Simulation summary

Experiment gives Ba2BiTaO6 (R-3) a band gap of 3.2 eV (film, 40 nm, optical absorption). At the B3LYP level, Hf substituting for Ba in Ba2BiTaO6 in R-3 (1 in 8) shows a theoretical max. energy gap near EF of 2.583 eV and a theoretical energy gap between occupied and unoccupied states of 2.113 eV.
According to HSE, gallium substituting for lead in orthorhombic BaPbHf₂O₆ in Amm2 (1 in 4) has a theoretical max. energy gap near EF of 2.030 eV, a theoretical energy gap between occupied and unoccupied states of 2.030 eV, a total spin magnetic moment of the cell of 1 μB and a maximum local spin moment of 0.224 μB.
At the SCAN0 level, iridium substituting for scandium in wolframite-type scandium tantalate in P2/c (1 in 8) shows a theoretical max. energy gap near EF of 4.567 eV and a theoretical energy gap between occupied and unoccupied states of 4.567 eV.
According to HSE06+D3(BJ), phosphorus substituting for selenium (site 1 of 4) in trigonal In₃Se₂S in P3m1 (1 in 12) has a theoretical max. energy gap near EF of 0.765 eV, a theoretical energy gap between occupied and unoccupied states of 0.103 eV, a total spin magnetic moment of the cell of 1 μB and a maximum local spin moment of 0.323 μB.